DFT results

Task: estimate the r2SCAN+U result for Ba2CaWO6 (R-3).
Answer: average volume per atom 15 Å^3/atom
When Ba2CaWO6 (I4/m) is measured, the volume is 14.81 Å³/atom (diffraction).

Task: estimate the r2SCAN result for orthorhombic O8Sn3Ta (Immm, orthorhombic).
Answer: average volume per atom 12 Å^3/atom

Task: estimate the r2SCAN result for Nd3ON2 (P-3m1).
Answer: average volume per atom 17 Å^3/atom

Task: estimate the r2SCAN+rVV10 result for LaAgSe2 (P-421m).
Answer: average volume per atom 28 Å^3/atom

Q: What does r2SCAN+rVV10 give for tetragonal Cd4S5Zn (I-4, tetragonal)?
A: The average volume per atom is 24 Å^3/atom.

Q: What does r2SCAN give for tetragonal Ba2Pt2Zn (I4/mmm, tetragonal)?
A: The average volume per atom is 29 Å^3/atom.

Q: What does r2SCAN give for cubic K4Ni3P8Si12 (Pm-3n, cubic)?
A: The average volume per atom is 19 Å^3/atom.

Q: What does r2SCAN+rVV10 give for orthorhombic Ac2BiO2 (Cmce, orthorhombic)?
A: The average volume per atom is 26 Å^3/atom.

Q: What does r2SCAN give for Zn2TiNbO6 (R-3)?
A: The average volume per atom is 13 Å^3/atom.

Task: estimate the r2SCAN+U result for Ba2FeSbO6 (Fm-3m).
Answer: average volume per atom 13 Å^3/atom

Q: What does r2SCAN+rVV10 give for monoclinic Hg3MoO4 (P2/c, monoclinic)?
A: The average volume per atom is 20 Å^3/atom.

Task: estimate the r2SCAN+rVV10 result for rhombohedral Au3NbSeTe3 (R3m, rhombohedral).
Answer: average volume per atom 29 Å^3/atom

Task: estimate the HSE06 result for orthorhombic B2BeN4Si (Pmn21, orthorhombic).
Answer: average volume per atom 7 Å^3/atom

Q: What does r2SCAN give for LiAs3O8 (Cmmm)?
A: The average volume per atom is 9 Å^3/atom.

Q: What does r2SCAN give for Cu4Ni3MoO8 (R-3m)?
A: The average volume per atom is 11 Å^3/atom.

Q: What does r2SCAN give for trigonal Zn(OH)2·H2O (P31c, trigonal)?
A: The average volume per atom is 11 Å^3/atom.

Task: estimate the r2SCAN result for tetragonal Be6O8Si (P-42m, tetragonal).
Answer: average volume per atom 8 Å^3/atom

Q: What does r2SCAN give for orthorhombic AuGa2Ge7Ir8Ta9 (Imm2, orthorhombic)?
A: The average volume per atom is 18 Å^3/atom.

Q: What does r2SCAN give for orthorhombic Ca2F3LaO4 (Cmcm, orthorhombic)?
A: The average volume per atom is 13 Å^3/atom.

Q: What does r2SCAN give for tetragonal BHfInIr6 (P4/nmm, tetragonal)?
A: The average volume per atom is 15 Å^3/atom.

Task: estimate the r2SCAN+U result for orthorhombic Mo3O12Sm2 (Pba2, orthorhombic).
Answer: average volume per atom 17 Å^3/atom

Q: What does r2SCAN give for orthorhombic NaSb (Pnma, orthorhombic)?
A: The average volume per atom is 29 Å^3/atom.
When NaSb (P21/c) is measured, the volume is 29.80 Å³/atom (diffraction).

Q: What does r2SCAN give for fluorite-type Al2Cu?
A: The average volume per atom is 16 Å^3/atom.
As measured, Al2Cu (I4/mcm) has a volume of 14.96 Å³/atom (diffraction).

Task: estimate the HSE06+D3 result for InGaAl3BiSb4 (R3m).
Answer: average volume per atom 30 Å^3/atom

Q: What does r2SCAN give for tetragonal AlCuPd2Zn2 (P4/mmm, tetragonal)?
A: The average volume per atom is 14 Å^3/atom.

Q: What does r2SCAN+rVV10 give for Zn4Al12GeN2O27 (P-1)?
A: The average volume per atom is 10 Å^3/atom.

Task: estimate the r2SCAN result for monoclinic AlCrN4O2P2 (P21/m, monoclinic).
Answer: average volume per atom 9 Å^3/atom

Q: What does r2SCAN give for cubic Hf3P4 (I-43d, cubic)?
A: The average volume per atom is 17 Å^3/atom.

Q: What does r2SCAN give for K2NiF4-type Ba2RuO4 (I4/mmm)?
A: The average volume per atom is 15 Å^3/atom.

Task: estimate the r2SCAN result for ScNb2MoC3H (R3m).
Answer: average volume per atom 11 Å^3/atom

Q: What does HSE06+D3 give for trigonal CdCl2 (P-3m1, trigonal)?
A: The average volume per atom is 24 Å^3/atom.
Experiment gives CdCl2 (R-3m) a volume of 24.94 Å³/atom (diffraction).

Task: estimate the r2SCAN result for trigonal Cl2S4Sc5 (P-3m1, trigonal).
Answer: average volume per atom 19 Å^3/atom